Crystal & Symmetry & Case & Method & Remark & Result & lab value \\
\hline
RuIrNi$_{2}$Si$_{8}$ & P4/mmm & - & BLYP & - & electronic DOS in a window of about ±0.4 eV centered on the Fermi energy 0.286 states/eV per atom & - \\
HfPt2Se6 & C2/m & - & optB86b-vdW & - & computed E$_{g}$ (direct) 0.593 eV & - \\
WMoS3Se & - & sheet, -1.6% uniaxial strain in its plane, at right angles to a shortest lattice vector & PBE0@PBE & - & computed bandgap energy 2.94 eV & - \\
zinc-blende SiGe & F-43m & +1.6% biaxial strain in the (001) plane, other dimensions held & DFT-PBEsol & - & computed E$_{g}$ (direct) 1.243 eV & - \\
ScAlTe$_{2}$H$_{2}$ & Pmm2 & - & DFT-PBE & - & cell volume per atom 18.1 Å3/atom & - \\
Ag$_{6}$AlSb & Pmm2 & - & PET-OMAD-S (machine-learned potential) & - & G$_{Hill}$ 30.40 GPa; VRH-averaged elastic modulus E 82.54 GPa & - \\
SrAl$_{2}$SnO$_{6}$ & I-42m & - & DFT-PBEsol & - & cell volume per atom 10.4 Å3/atom & - \\
C3Si2 & R3m & -1% biaxial strain in the (11-20) plane & DFT-PBE & - & computed E$_{g}$ (direct) 1.623 eV & - \\
cubic perovskite lead(II) zirconate & - & - & DFT-PBE & - & cell volume per atom 14.7 Å3/atom & PbZrO3 (Pbam): volume = 14.25 Å³/atom (300 K, diffraction) \\
InGa$_{3}$AlN$_{5}$ & Cm & ε_[100] = +2%, uniaxial & SevenNet-l3i5+D3(BJ) (machine-learned potential) & - & strain energy per atom 4.152 meV/atom; uniaxial stress (tension positive) 5.536 GPa & - \\
Ag$_{3}$NO$_{4}$ & P-43n & - & MACE-MPA-0 (machine-learned potential) & - & lowest optical phonon frequency at Γ (imaginary shown as negative) -33.03 cm^-1 & - \\
ordered AlAs$_{0.875}$Sb$_{0.125}$ & Pm & ε_[010] = -2.4%, uniaxial & DFT-r2SCAN & - & unit-cell parameter a 9.726 Å; cell parameter along the b axis 3.951 Å; lattice parameter c 9.726 Å; mass per unit volume 3.836 g/cc; ⟨d$_{NN}$⟩ 2.457 Å; distance from antimony to the closest atom in its first coordination shell 2.584 Å & - \\
La$_{2}$ScAlO$_{6}$ & C2/m & at the lattice parameters of La$_{2}$LuAlO$_{6}$ & DFT-r2SCAN & - & electron effective mass 1.02 m0 & - \\
WMo$_{3}$S$_{4}$Se$_{4}$ & P3m1 & - & PBE+D3(BJ) & - & unit-cell parameter a 3.212 Å; lattice parameter c 24.85 Å; mass per unit volume 6.848 g/cc; ⟨d$_{NN}$⟩ 2.456 Å; distance from molybdenum to the closest atom in its first coordination shell 2.405 Å; longest Mo–neighbour distance in the first coordination sphere 2.523 Å & - \\
2H-carborundum & - & wurtzite starting geometry & PET-OMat-S (machine-learned potential) & - & E − E(C2/m) -719.1 meV/atom & - \\
Al$_{4}$P$_{2}$AsSb & Pmm2 & ε_[001] = +1.5%, uniaxial & SevenNet-0 (machine-learned potential) & without LO-TO splitting & maximum zone-center phonon frequency (no LO-TO splitting) 383 cm^-1 & - \\